RPBE gives cubic LiPdIn2 in Fm-3m a cell length a of 6.722 Å.
PBEsol predicts that L12 Al3Lu in Pm-3m has a cell length a of 4.1444 Å. Experimentally, Al3Lu (Pm-3m) has a = 4.186 Å.
PBEsol gives wurtzite AlN containing 4.17 at.% boron relative to total cations ((0001) film at +3% biaxial strain, one quasi-random Al46B2N48 cell) (remark: not checked against measurements) a cell length a of 3.184 Å and a c of 4.851 Å.
r2SCAN+rVV10 predicts that wurtzite GaN co-doped with Zn (12.5% of cation sites) and Sn (12.5% of cation sites) (stress-free, one quasi-random Ga36Zn6Sn6N48 cell) (remark: not checked against measurements) has a cell length a of 3.228 Å and a c of 5.244 Å.
LDA gives AlN in the NaCl (B1) structure containing 2.08% boron on the metal sites (stress-free, one quasi-random Al47BN48 cell) (remark: not checked against measurements) a cell length a of 4.012 Å.
LDA predicts that Mg+Ta co-substituted AlN in the zinc blende structure (cation site fractions: Mg 25%, Ta 12.5%) (stress-free, one quasi-random Al30Mg12Ta6N48 cell) (remark: not checked against measurements) has a cell length a of 4.476 Å.
LDA predicts that wurtzite GaN containing 33.3 at.% gadolinium relative to total cations ((0001) film at -3% biaxial strain, one quasi-random Ga32Gd16N48 cell) (remark: not checked against measurements) has a cell length a of 3.272 Å and a c of 5.465 Å.
r2SCAN+rVV10 gives polar o-HfO2 with 9.38% of the cations replaced by Sr and 4.69% of the O sites left vacant as compensation (stress-free, one quasi-random Hf29Sr3O61 cell) (remark: not checked against measurements; the polar phase is strongly distorted) a cell length a of 5.219 Å, a cell length b of 5.099 Å and a c of 5.124 Å.